DFT results

AlLa2O6Sc (R-3, #148), (0001) biaxial strain, ε = -1.6% by PBEsol (remark: without LO-TO splitting) -> highest optical phonon frequency at Γ 749 1/cm
PbSiSn (Cm, #8) by PBE (remark: without LO-TO splitting) -> highest optical phonon frequency at Γ 303 1/cm
CdSb2Si (P4/mmm, #123) by PBE (remark: without LO-TO splitting) -> highest optical phonon frequency at Γ 118 1/cm
graphite (carbon) (P63/mmc, #194), +3% biaxial (0001) strain at constant perpendicular cell length by GFN1-xTB (tight binding) (remark: doubtful: differences from other cells or methods may come from unequal k-meshes, smearings or other settings; without LO-TO splitting) -> highest optical phonon frequency at Γ 1244 1/cm [experiment: unstrained C (graphite, P63/mmc): highest zone-centre phonon = 1588 cm⁻¹ (E1u infrared-active mode, infrared spectroscopy)]
AlGaIn2N4 (P21, #4), +4.5% shear deformation between [100] and [010] by PET-MAD-S 1.6 (machine-learned potential) (remark: without LO-TO splitting) -> highest optical phonon frequency at Γ 716 1/cm
hcp yttrium (P63/mmc, #194) by r2SCAN (remark: without LO-TO splitting) -> highest optical phonon frequency at Γ 159 1/cm
NbP (P-6m2), on the lattice of WP by PET-OMAD-S (machine-learned potential) (remark: without LO-TO splitting) -> highest optical phonon frequency at Γ 445 1/cm [experiment: unstrained NbP (I41md): highest zone-centre phonon = 391 cm⁻¹ (single crystal, Raman at room temperature)]
In3BP2As2 (Cm) by PET-MAD-S 1.6 (machine-learned potential) (remark: without LO-TO splitting) -> highest optical phonon frequency at Γ 658 1/cm
Pt2Rh (P-3m1, #164), (0001) biaxial strain, ε = +2.25% by CHGNet 0.3.0 (machine-learned potential) (remark: without LO-TO splitting) -> highest optical phonon frequency at Γ 172 1/cm
Bi2GeS2Te2, two-dimensional (2D) nanosheet by PBEsol (remark: without LO-TO splitting) -> highest optical phonon frequency at Γ 239 1/cm
NbO8TiV2 (Pm, #6) by PET-OMat-S (machine-learned potential) (remark: doubtful: it relaxed to a cell whose proportions differ from the given one's by over 8%; without LO-TO splitting) -> highest optical phonon frequency at Γ 853 1/cm
Cd5Zn5S2Te8 (Cm) by Stillinger-Weber (force field) (remark: without LO-TO splitting) -> highest optical phonon frequency at Γ 375 1/cm
ordered GaSn0.75Ge0.25 (I-42m, #121) by PET-OMAD-S (machine-learned potential) (remark: without LO-TO splitting) -> highest optical phonon frequency at Γ 187 1/cm
NbRuCoAg (Pmmm) by MACE-MPA-0 (machine-learned potential) (remark: doubtful: it relaxed to a cell whose proportions differ from the given one's by over 8%; without LO-TO splitting) -> highest optical phonon frequency at Γ 232 1/cm
Al2As3Ga4P3 (P-4m2, #115) by SevenNet-0 (machine-learned potential) (remark: without LO-TO splitting) -> highest optical phonon frequency at Γ 374 1/cm
InAlAsSb (Pmm2) by PET-OMat-S (machine-learned potential) (remark: without LO-TO splitting) -> highest optical phonon frequency at Γ 313 1/cm
TaNbC2 (P-6m2) by PET-OMat-S (machine-learned potential) (remark: without LO-TO splitting) -> highest optical phonon frequency at Γ 651 1/cm
AgAs2 (I4/mcm, #140) by MACE-MPA-0 (machine-learned potential) (remark: without LO-TO splitting) -> highest optical phonon frequency at Γ 202 1/cm
TlCaF3 (Pm-3m) by PBEsol (remark: without LO-TO splitting) -> highest optical phonon frequency at Γ 420 1/cm
Ag3Zn (R-3m, #166) by PET-OMat-S (machine-learned potential) (remark: without LO-TO splitting) -> highest optical phonon frequency at Γ 173 1/cm
L12 Co3Nb (Pm-3m, #221), (001) biaxial strain, ε = -2% by PBE (remark: without LO-TO splitting) -> highest optical phonon frequency at Γ 270 1/cm
GeS2Sn4Te3 (I4mm, #107) by PET-MAD-S 1.6 (machine-learned potential) (remark: without LO-TO splitting) -> highest optical phonon frequency at Γ 228 1/cm
AlCu (P4/mmm, #123) by SevenNet-0 (machine-learned potential) (remark: doubtful: it relaxed to a cell whose proportions differ from the given one's by over 8%; without LO-TO splitting) -> highest optical phonon frequency at Γ 254 1/cm
ordered Si0.5Ge0.5 (P3m1, #156), under uniaxial strain of +2% in the [0001] direction by Tersoff (force field) (remark: without LO-TO splitting) -> highest optical phonon frequency at Γ 498 1/cm [experiment: Si0.5Ge0.5 (diamond-type random alloy, Fd-3m): highest zone-centre phonon = 490 cm⁻¹ (film, 300 K, Raman scattering)]
ZrCoBi (F-43m) by MACE-MPA-0 (machine-learned potential) (remark: without LO-TO splitting) -> highest optical phonon frequency at Γ 222 1/cm
cubic lanthanum dihydride by r2SCAN (remark: without LO-TO splitting) -> highest optical phonon frequency at Γ 963 1/cm
AgF6InRb2 (Fm-3m, #225) by PBEsol (remark: without LO-TO splitting) -> highest optical phonon frequency at Γ 491 1/cm
Al2GaInP4 (P3m1, #156), +3% biaxial (0001) strain at constant perpendicular cell length by GFN1-xTB (tight binding) (remark: without LO-TO splitting) -> highest optical phonon frequency at Γ 371 1/cm
Au2Hf (I4/mmm, #139), P = 8 GPa by MACE-MPA-0 (machine-learned potential) (remark: without LO-TO splitting) -> highest optical phonon frequency at Γ 160 1/cm
ordered Hg0.5Zn0.5Te (R3m, #160) by PET-OMat-S (machine-learned potential) (remark: without LO-TO splitting) -> highest optical phonon frequency at Γ 160 1/cm
AlGa2LuO6 (R3, #146) by MACE-MPA-0 (machine-learned potential) (remark: without LO-TO splitting) -> highest optical phonon frequency at Γ 663 1/cm
Ge3CO8 (C2) by SevenNet-0+D3(BJ) (machine-learned potential) (remark: without LO-TO splitting) -> highest optical phonon frequency at Γ 1032 1/cm